First-principles data

Formula & Space group & Method & Result & expt. \\
\hline
tetragonal Mn2Sb & P4/nmm & r²SCAN+D4 & cell parameter a 4.113 Å; cell parameter along the c axis 6.532 Å & a = 4.088 Å (tetragonal) \\
B1 RbBr & - & DFT-HSE06 & cell parameter a 6.973 Å & a = 6.85 Å (rock-salt, 298 K) \\
tetragonal Mo$_2$N & - & DFT-r2SCAN & cell parameter a 4.258 Å; cell parameter along the c axis 7.913 Å & a = 4.21, c = 8.06 Å (tetragonal) \\
Li2In2SiSe6 & Cc & PBE+D3 & cell parameter a 12.611 Å; cell parameter along the b axis 7.256 Å; cell parameter along the c axis 12.567 Å; lattice parameter β 110.39 degrees & a = 12.621, b = 7.379, c = 12.58 Å (single crystal, 296 K, single-crystal diffraction, on the paper's own axes) \\
Cs$_2$CdSn$_3$Se$_8$ & P2$_1$2$_1$2$_1$ & PBE0 & cell parameter a 8.095 Å; cell parameter along the b axis 13.652 Å; cell parameter along the c axis 18.760 Å & a = 7.934, b = 12.734, c = 18.539 Å (293 K, diffraction, on the paper's own axes) \\
La2O2Te & I4/mmm & BEEF-vdW & cell parameter a 4.158 Å; cell parameter along the c axis 13.241 Å & a = 4.119, c = 13.085 Å (powder X-ray diffraction) \\
SiS2-type BeCl$_2$ & - & DFT-PBE & cell parameter a 6.094 Å; cell parameter along the b axis 11.159 Å; cell parameter along the c axis 5.253 Å & a = 5.285, b = 9.807, c = 5.227 Å (diffraction, on the paper's own axes) \\
ErBiW$_2$O$_9$ & Pnma & DFT-HSE06 & cell parameter a 31.971 Å; cell parameter along the b axis 5.631 Å; cell parameter along the c axis 3.929 Å & a = 32.112, b = 5.64, c = 3.958 Å (293 K, diffraction, on the paper's own axes) \\
beryl (Be$_3$Al$_2$Si$_6$O$_{18}$) & - & HSEsol & cell parameter a 9.168 Å; cell parameter along the c axis 9.176 Å & a = 9.21, c = 9.17 Å (beryl, alkali-free natural beryl) \\
AlB2-type TaB$_2$ & P6/mmm & r²SCAN+rVV10 & cell parameter a 3.087 Å; cell parameter along the c axis 3.298 Å & a = 3.09, c = 3.28 Å (C32) \\
Mn$_{15}$Si$_{26}$ & I$\bar{4}$2d & vdW-DF2 & cell parameter a 5.598 Å; cell parameter along the c axis 66.490 Å & a = 5.52 Å (Nowotny chimney ladder, tetragonal) \\
PdGa & P213 & BEEF-vdW & cell parameter a 5.006 Å & a = 4.88 Å (FeSi type (B20)) \\